formula & space group & system & method & volume per atom [A^3/atom] & observed \\
\hline
PbSiSb2 & R3m, No. 160 & at p = 1 GPa & rev-vdW-DF2 & 29.8 & - \\
Ag2ZnSnS4 & I-42m, No. 121 & - & r2SCAN & 22.9 & - \\
PbHgSeTe & R3m, No. 160 & - & r2SCAN & 30.1 & - \\
Y2PdCdSn4 & P4/mmm & - & PBEsol & 22.4 & - \\
tetragonal GeO2 & - & uniaxial [100] strain of +1% & PBEsol & 9.5 & unstrained GeO2 (P42/mnm): volume = 9.20 Å³/atom (diffraction) \\
WMo3Se2Te6 & P3m1 & +2.4% biaxial strain in the (0001) plane & rVV10 & 26.1 & - \\
Pt3Ir5Si4 & P3m1, No. 156 & - & MACE-MPA-0 (machine-learned potential) & 15.0 & - \\
MoAu7 & Im-3m, No. 229 & - & MACE-MPA-0 (machine-learned potential) & 18.2 & - \\
MnFe2 & C2/m, No. 12 & - & MEAM (force field) & 12.0 & - \\
ZrW2N3 & Immm, No. 71 & - & r2SCAN & 10.8 & - \\
NiAs-type NbS & - & - & MS2 & 15.5 & volume = 15.42 Å³/atom (diffraction) \\
Ba2ZrTiO6 & P4/mmm, No. 123 & at p = 4 GPa & PET-OMat-S+D3(BJ) (machine-learned potential) & 13.6 & - \\
Cu2SnGeO6 & R3, No. 146 & - & PBEsol & 10.3 & - \\
YGaAl2N4 & P3m1, No. 156 & - & PET-MAD-S 1.6 (machine-learned potential) & 12.4 & - \\
NaLaSn2O6 & P4/mmm & - & PBEsol & 13.2 & - \\
YScN2 & P4/mmm & -4.5% uniaxial strain along [100] & PBE & 12.9 & - \\